Simulation summary

When Cd0.5Zn0.5S0.5Se0.5 (wurtzite, P63mc) is measured, the band gap is 2.43 eV (film, 300 K, optical transmission). At the vdW-DF level, ZnCdSSe (Cm) shows a calculated minimum direct band gap of 0.965 eV. At the HSE06 hybrid DFT level, PtSeSr2 (P4/mmm, No. 123) (keeping the Ba2PtSe lattice) shows a calculated minimum direct band gap of 1.739 eV. According to sX-LDA, BaTiN2 (P4/nmm) has a calculated minimum direct band gap of 1.824 eV. At the r2SCAN+D3(BJ) level, AlLa2LuO6 (R-3, No. 148) shows a calculated minimum direct band gap of 4.707 eV.